When Ca2YS3 [P-3m1] is calculated with mBEEF, the formation energy is -2.30 eV per atom. We ran HSE06 on orthorhombic ordered Sn₀.₁Si₀.₉ [No. 44] and found that its theoretical band gap is 0.76 eV. We ran TM on L12-ordered Fe₃Pt and found that its volume is 12.6 Å³ per atom. Experimentally, it has a volume of 14.49 Å³/atom (diffraction). When zinc-blende magnesium selenide [No. 216] ((001) biaxial strain, ε = -1.2%) is calculated with LDA, the theoretical band gap is 2.54 eV. Experimentally, unstrained MgSe (zinc blende, F-43m) has a band gap of 4.05 eV (300 K).